Q: What does PET-MAD-S 1.6 (machine-learned potential) give for Fr2ZnCdI6 [P-3m1]?
A: The single-crystal elastic constant C44 is 2.14 GPa and the ν_VRH is 0.314.

Task: estimate the SevenNet-0 (machine-learned potential) result for IrRh2Zn [I-4m2].
Answer: single-crystal elastic constant C44 76.63 GPa, ν_VRH 0.404, longitudinal acoustic velocity (polycrystalline average) 4.648 km/s, isotropic aggregate V_S 1.863 km/s and elastic Debye temperature θ_D 259.5 K

Q: What does PET-MAD-S 1.6 (machine-learned potential) give for ScHfZn4 [P4/mmm]?
A: The single-crystal elastic constant C44 is 62.62 GPa, the ν_VRH is 0.273, the longitudinal acoustic velocity (polycrystalline average) is 4.302 km/s, the isotropic aggregate V_S is 2.403 km/s and the elastic Debye temperature θ_D is 312.1 K.

Task: estimate the SevenNet-l3i5 (machine-learned potential) result for Au4Co3 [I4/mmm].
Answer: single-crystal elastic constant C44 19.06 GPa, ν_VRH 0.428, longitudinal acoustic velocity (polycrystalline average) 3.764 km/s, isotropic aggregate V_S 1.333 km/s and elastic Debye temperature θ_D 182.6 K

Task: estimate the MACE-MPA-0 (machine-learned potential) result for Mn2VAl3 [P4/mmm].
Answer: single-crystal elastic constant C44 114.2 GPa, ν_VRH 0.292, longitudinal acoustic velocity (polycrystalline average) 6.910 km/s, isotropic aggregate V_S 3.747 km/s and elastic Debye temperature θ_D 521.1 K

Task: estimate the PET-OMAD-S (machine-learned potential) result for AuGa4AlSb6 [P3m1].
Answer: single-crystal elastic constant C44 9.66 GPa, ν_VRH 0.362, longitudinal acoustic velocity (polycrystalline average) 3.446 km/s, isotropic aggregate V_S 1.602 km/s and elastic Debye temperature θ_D 175.6 K

Q: What does PET-OMat-S (machine-learned potential) give for La2InCuSi2 [P-6m2]?
A: The single-crystal elastic constant C44 is 49.97 GPa, the ν_VRH is 0.247, the longitudinal acoustic velocity (polycrystalline average) is 4.630 km/s, the isotropic aggregate V_S is 2.685 km/s and the elastic Debye temperature θ_D is 309.7 K.

Task: estimate the PBEsol result for HfPdZn2 [F-43m].
Answer: single-crystal elastic constant C44 61.52 GPa and ν_VRH 0.411

Task: estimate the LDA result for PdSn2 [Fm-3m].
Answer: single-crystal elastic constant C44 22.12 GPa, ν_VRH 0.390, longitudinal acoustic velocity (polycrystalline average) 3.911 km/s, isotropic aggregate V_S 1.660 km/s and elastic Debye temperature θ_D 200.0 K
When PdSn2 (tetragonal, I41/acd) is measured, the Debye temperature is 172.2 K (calorimetric, low-temperature heat capacity).

Q: What does PBEsol give for GaInSSe [R3m]?
A: The single-crystal elastic constant C44 is 23.57 GPa, the ν_VRH is 0.303, the longitudinal acoustic velocity (polycrystalline average) is 3.818 km/s, the isotropic aggregate V_S is 2.029 km/s and the elastic Debye temperature θ_D is 243.7 K.

Task: estimate the MACE-MPA-0 (machine-learned potential) result for Ti2ZrZn [P4mm].
Answer: single-crystal elastic constant C44 70.16 GPa, ν_VRH 0.340, longitudinal acoustic velocity (polycrystalline average) 5.033 km/s, isotropic aggregate V_S 2.480 km/s and elastic Debye temperature θ_D 316.7 K

Task: estimate the PET-OMat-S (machine-learned potential) result for VCo2Zn [P4/mmm] (remark: doubtful: the cell is unstable against strain in DFT).
Answer: single-crystal elastic constant C44 89.37 GPa and ν_VRH 0.348

Task: estimate the PET-MAD-S 1.6 (machine-learned potential) result for AgCs2GaF6 [P-3m1].
Answer: single-crystal elastic constant C44 5.79 GPa and ν_VRH 0.272

Task: estimate the PET-OMat-S (machine-learned potential) result for zinc cyanamide [I-4m2].
Answer: single-crystal elastic constant C44 12.57 GPa, ν_VRH 0.384, longitudinal acoustic velocity (polycrystalline average) 5.792 km/s, isotropic aggregate V_S 2.515 km/s and elastic Debye temperature θ_D 355.3 K

Task: estimate the PET-OMAD-S (machine-learned potential) result for In2AlNAs2 [I-4m2].
Answer: single-crystal elastic constant C44 44.26 GPa, ν_VRH 0.297, empirical Vickers hardness estimate 5.468 GPa, longitudinal acoustic velocity (polycrystalline average) 4.838 km/s, isotropic aggregate V_S 2.598 km/s and elastic Debye temperature θ_D 309.7 K

Task: estimate the PBEsol result for Cd7STe6 [R-3m].
Answer: single-crystal elastic constant C44 30.04 GPa, ν_VRH 0.327, longitudinal acoustic velocity (polycrystalline average) 3.523 km/s, isotropic aggregate V_S 1.787 km/s and elastic Debye temperature θ_D 201.6 K